Calculated properties

Formula; Space group; System; experiment; Functional; Remark; Result
strontium hafnium tantalum oxide Sr2HfTaO6; I4/m; -; -; DFT-PBEsol; -; mean atomic volume 13.1 Å^3/atom
barium bismuth nickel oxide BaBiNiO4; Pnma; -; -; DFT-r2SCAN; -; magnetization M 0.00 μ_B/atom
Cu2Sb-type AlMnGe; -; -; -; DFT-PBE; -; heat of formation -0.22 eV atom⁻¹
alpha-PbF2; -; -; volume = 15.91 Å³/atom (diffraction); MACE-MPA-0 (machine-learned potential); -; mean atomic volume 16.9 Å^3/atom
niobium molybdenum sulfide NbMoS4; -; 2D slab, uniaxially strained in-plane by -0.75%, normal to a shortest lattice vector; -; GFN1-xTB (tight binding); -; calculated energy gap 0.00 eV
barium zinc phosphide BaZn2P2; P-3m1; -; -; PET-OMat-S (machine-learned potential); -; lowest zone-center optical phonon frequency (negative if imaginary) 76.36 cm^-1
AgBO2; P21/c; -; -; DFT-HSE06; -; calculated direct gap Eg,dir 2.722 eV
rock-salt InN; Fm-3m; -; InN (F-43m): highest zone-centre phonon = 457 cm⁻¹ (film, Raman scattering); DFT-PBE; without LO-TO splitting; top zone-centre optical mode 242 cm^-1
CsBr; Fm-3m; on the lattice of CsCl; -; PBE+D3(BJ); doubtful; harmonic mean of the directional hole effective masses 1.443 mₑ
NiW intermetallic; P4/mmm; +1.2% [100]/[001] shear strain; -; DFT-PBEsol; -; "electronic density of states near the Fermi level (within about 0.2 eV) 0.919 states/eV per atom; strain energy 0.991 meV/atom; shearing stress 2.034 GPa"
magnesium zinc selenide MgZn2Se3; Imm2; -; -; LAK; -; calculated direct gap Eg,dir 2.791 eV
Ru7Co intermetallic; Amm2; -0.5% uniaxial deformation along [001]; -; DFT-PBEsol; -; "electronic density of states near the Fermi level (within about 0.2 eV) 0.946 states/eV per atom; strain energy 0.514 meV/atom; uniaxial stress σ (positive in tension) -2.427 GPa"